Computed values

Within PBEsol, a (001) film of IrGe (about 9 Å thick) is found to have a lattice constant a of 3.561 Å, a lattice constant b of 5.554 Å, a mean distance to the nearest neighbour of 2.453 Å and a height between the outermost atoms of 7.959 Å.

The (110) surface of VWSi4 in C2/m (8.9 Å film) was studied in PBE, where its mean distance to the nearest neighbour equals 2.529 Å, its distance between the film's outermost nuclei equals 7.677 Å and its shortest distance between two atoms equals 2.480 Å.

Within rev-vdW-DF2, a 2D sheet of monoclinic Sn2ZrHfS8 in Pm, No. 6 (1L) is found to have a formation energy of -1.0 eV per atom.

Within PBE, the (100) facet of orthorhombic Al2In2Sr in Imm2, No. 44 (t_film = 4.7 Å) is found to have a work function of 3.8 eV.

Within MACE-MPA-0 (machine-learned potential), V_W⁰ (14-fold site) in tetragonal Mo2W2Nb in I4mm, No. 107 (25-site supercell, all Δμ = 0 relative to the elemental phases) is found to have a formation energy of 3.1 eV.

Within HSE06@PBE, the (010) surface of SnSiO4 in Pc (10.7 Å film) is found to have an ionization potential of 9.3 eV.

tetragonal BiAsF10 in P4/m, No. 83 was studied in PBE+D3(BJ) (remark: doubtful), where its volume equals 16 Å³ per atom.

Within PBEsol, the (110) facet of tetragonal CuAuTi2 in P4mm, No. 99 (t_film = 6.8 Å) is found to have a density of states within about 0.2 eV of the Fermi level of 1.047 states/eV per atom.

The (010) facet of orthorhombic TaHfSi in Pnma, No. 62 (t_film = 3.6 Å) was studied in PET-MAD-S 1.6 (machine-learned potential), where its surface energy equals 2.7 J/m².

The (10-10) surface of InGaAlAs3 in P63mc (7.1 Å film) was studied in HSE06@PBE, where its electron affinity equals 3.6 eV.

Within HSE06, the (110) facet of tetragonal ZnMgO2 in P4/mmm, No. 123 (t_film = 8.6 Å) is found to have an electron affinity of 2.9 eV.

Within PET-OMat-S (machine-learned potential), orthorhombic NiCuCoRh in Pmm2, No. 25 is found to have an energy of mixing from RhCo2Ni and RhCu2Ni in the Pmm2 structure of 69.44 meV/atom.

Within PBEsol, monoclinic Cu2Co in C2/m, No. 12 is found to have a theoretical band gap of 0.0 eV.

Within HSE06+D3(BJ), hexagonal GaInS2 in P63mc, No. 186 is found to have a theoretical band gap of 2.0 eV.

Within vdW-DF-cx, triclinic HgCd2Mg2Te2Se3 in P1, No. 1 is found to have a mean electron effective mass of 0.11 electron masses.

Within PBEsol, Co_Sb⁰ in half-Heusler CoZrSb (24-site supercell, all Δμ = 0 relative to the elemental phases) is found to have a formation energy of 4.6 eV.

Within PBEsol, Fe3Si in Fm-3m is found to have a density of states within about 0.2 eV of the Fermi level of 0.755 states/eV per atom, a mean Fermi velocity of 2.629 10⁵ m/s, a spin polarisation near the Fermi level of -16.02 % and a largest spin moment on one atom of 2.523 μB. As measured, Fe3Si (Fm-3m) has an ordered moment of 2.2 μB (DO3, for Fe, B site).

Bi_Zr in tetragonal HZO in P-4m2, No. 115 (1 of 4 replaced) was studied in rev-vdW-DF2 (remark: doubtful: it includes the strain energy of another functional's geometry), where its substitution energy equals 8.2 eV.

Within LDA, triclinic GaInP6O18 in P1, No. 1 is found to have a volume of 12 Å³ per atom.

The (11-20) facet of hexagonal CuCo in P-6m2, No. 187 (t_film = 6.1 Å) was studied in PBEsol, where its work function equals 4.6 eV.

Fe_Li⁰ in orthorhombic lithium iron(II) chloride in Cmmm, No. 65 (28-site supercell, all Δμ = 0 relative to the elemental phases) was studied in PBEsol, where its formation energy equals 3.5 eV.

Within PBE, cuprite cuprous oxide is found to have a theoretical widest gap near the Fermi level of 0.543 eV and a theoretical gap between filled and empty levels of 0.543 eV. Experimentally, Cu2O (Pn-3m) has a band gap of 2.17 eV (cubic, 298 K).

Within HSE06, TaCrN2 in P3m1 is found to have a theoretical band gap of 0.0 eV.

HfSiO4 in I41/amd was studied in MACE-MPA-0+D3(BJ) (machine-learned potential), where its volume equals 11 Å³ per atom. As measured, it has a volume of 10.73 Å³/atom (diffraction).

Within PBE+D4, gamma-InSe in R3m is found to have a volume of 29 Å³ per atom.

The (110) surface of α-Sn in Fd-3m (6.9 Å film, hydrogen-capped) was studied in PBEsol, where its surface energy relative to the bulk and H2 molecules equals 0.473 J/m².

A 2D sheet of triclinic SnGeBi4Te8 in P-1, No. 2 (2 monolayers) was studied in LDA, where its electron affinity equals 4.6 eV.

Within PBE, a neutral Mn interstitial in MnGa4 in Im-3m (30-atom cell, Mn-rich) is found to have a formation energy of 1.0 eV.

orthorhombic TiHfN in Cmmm, No. 65 was studied in optB88-vdW, where its density of states within about 0.4 eV of the Fermi level equals 0.497 states/eV per atom.

cubic CuZnY2 in Fm-3m, No. 225 was studied in PBEsol, where its volume equals 20 Å³ per atom.

Within PBE, monoclinic Al2Sc3N5 in C2/m, No. 12 is found to have a hole mass (harmonic mean over directions) of 0.429 m_e.

Within r2SCAN, orthorhombic GaAl2P3 in Cmc21, No. 36 is found to have a volume of 20 Å³ per atom.